Computed values

CoCu$_2$O$_4$Sr (space group P4/mmm) by SevenNet-l3i5 (machine-learned potential) => bulk modulus 86 GPa
SrYZn$_4$ (space group Immm) by rev-vdW-DF2 => calculated band gap 0.0 eV
barium monoaluminate (space group P6$_3$22), +3.6% shear strain between [1-100] and [0001] by r²SCAN+D3(BJ)-ATM => energy relative to the unstrained cell 1.993 meV/atom, shear stress 1.220 GPa
Cu$_2$SnTe$_3$ (space group Imm2), +1.6% biaxial strain in the (001) plane, other dimensions held by r²SCAN => calculated band gap 0.0 eV
Na$_2$SScSe$_3$Y (space group Pm) by r²SCAN => volume 24 Å³/atom
GeLaNiSn$_2$ (space group I4mm) by r²SCAN+rVV10 => density of states within about 0.2 eV of the Fermi level 0.276 states/eV per atom
Rb2PtSe2 (space group Immm), +3.6% biaxial strain in the (100) plane by r²SCAN => energy relative to the unstrained cell 12.88 meV/atom, mean in-plane stress, positive in tension 1.811 GPa
P$_3$STe$_2$Y$_6$ (space group C2/m) by vdW-DF3-opt1 => formation energy -1.8 eV/atom
Al2AsP (space group R3m) by DFT-LDA => hole mass (harmonic mean over directions) 0.309 m_e
Si4C3Ge (space group Pmm2), at 6 GPa by SevenNet-0 (machine-learned potential) => volume 12 Å³/atom
AlMgNi$_2$ (space group Fm$\bar{3}$m) by r²SCAN => density of states within about 0.2 eV of the Fermi level 0.559 states/eV per atom, mean Fermi velocity 5.653 10⁵ m/s, shear modulus (Hill average) 61.36 GPa, Young's modulus (Hill average) 160.2 GPa, elastic constant C11 174.4 GPa, elastic constant C12 118.4 GPa
calcium metaniobate (space group C2/m) by optPBE-vdW => calculated band gap 3.7 eV
Cu2O (space group Pn-3m), -3% uniaxial strain along [110] by GGA-PBEsol => volume 13 Å³/atom [experimental value: unstrained Cu2O (Pn-3m): volume 12.96 Å³/atom (diffraction)]
Al$_3$Co$_2$Ta (space group Cmmm) by OFR2 => volume 13 Å³/atom
Ca$_2$GaSn (space group Amm2) by r²SCAN+D3(BJ) (remark: doubtful: it includes the strain energy of another functional's geometry) => formation energy -0.7 eV/atom
Ru$_2$VZn (space group P4/mmm) by DFT-LDA (remark: doubtful: the differences between the cells may be largely numerical noise or rounding; without LO-TO splitting) => highest zone-center phonon 264 cm-1